At the LDA level, the (100) surface plane of monoclinic AlGaO<sub>3</sub> (5.8 Å film) shows an average nearest-neighbor distance ⟨d<sub>NN</sub>⟩ of 1.825 Å, a slab thickness between the outermost nuclei of 3.989 Å and a shortest interatomic contact of 1.809 Å.
According to PBEsol, the (001) surface plane of NiCoSi<sub>2</sub> [P2<sub>1</sub>, No. 4] (13.3 Å film) has an average nearest-neighbor distance ⟨d<sub>NN</sub>⟩ of 2.295 Å, a slab thickness between the outermost nuclei of 11.83 Å and a shortest interatomic contact of 2.260 Å.
At the PBE level, monoclinic zirconium oxide [P2<sub>1</sub>/c, No. 14] (remark: doubtful) shows an average nearest-neighbor distance ⟨d<sub>NN</sub>⟩ of 2.095 Å, a cell length a of 5.192 Å, a b lattice parameter of 5.245 Å and a c of 5.380 Å. Measurements on it find a = 5.147, b = 5.204, c = 5.313 Å (X-ray powder diffraction, on the paper's own axes).
At the PBE level, the (100) surface plane of ordered PbS<sub>0.75</sub>Te<sub>0.25</sub> [C2/m, No. 12] (14.2 Å film) shows an average nearest-neighbor distance ⟨d<sub>NN</sub>⟩ of 2.804 Å, a slab thickness between the outermost nuclei of 14.06 Å and a shortest interatomic contact of 2.617 Å.
According to PBEsol, a (10-10) slab of AuS (gold monosulfide) (about 10 Å thick, with Se for the outermost S) has an average nearest-neighbor distance ⟨d<sub>NN</sub>⟩ of 2.395 Å, a vertical height h between the lowest and highest atoms of 8.531 Å and a nearest-neighbour separation between a substitutional atom and the host film of 2.429 Å.
At the r²SCAN+D3(BJ) level, a two-dimensional structure of SnSSe [C2/m, No. 12] (3 layers) shows an average nearest-neighbor distance ⟨d<sub>NN</sub>⟩ of 2.614 Å, a vertical height h between the lowest and highest atoms of 15.46 Å and an average interlayer spacing of 6.128 Å.
At the PBE+D3(BJ) level, a two-dimensional structure of ScAuSSe [P3m1, No. 156] (3 layers) shows an average nearest-neighbor distance ⟨d<sub>NN</sub>⟩ of 2.474 Å, a vertical height h between the lowest and highest atoms of 16.18 Å and an average interlayer spacing of 6.344 Å.
According to LDA, the (10-10) surface plane of Mo<sub>2</sub>W [P-3m1, No. 164] (11.5 Å film) has an average nearest-neighbor distance ⟨d<sub>NN</sub>⟩ of 2.594 Å, a slab thickness between the outermost nuclei of 9.853 Å and a shortest interatomic contact of 2.502 Å.